Simulation summary

SnZr<sub>3</sub>O<sub>8</sub> (Pm-3m, cubic); AM05; volume 10.9 Å³/atom
zinc-blende ZnSe (F-43m); LDA; volume 21.5 Å³/atom; vs lab value: volume = 22.76 Å³/atom (diffraction)
thortveitite-type scandium disilicate; PBE; volume 11.8 Å³/atom; vs lab value: volume = 11.47 Å³/atom (diffraction)
NbZr<sub>3</sub>C<sub>4</sub> (R-3m, rhombohedral), -1% equibiaxial strain in (0001); r²SCAN; volume 12.4 Å³/atom